DFT results

Y2Pd5Si2 in P4/mmm | HSE06 hybrid DFT | volume 17.0 A^3/atom
CdTe in I4/mmm | rVV10 | volume 32.1 A^3/atom; vs expt.: CdTe (F-43m): volume = 34.01 Å³/atom (diffraction)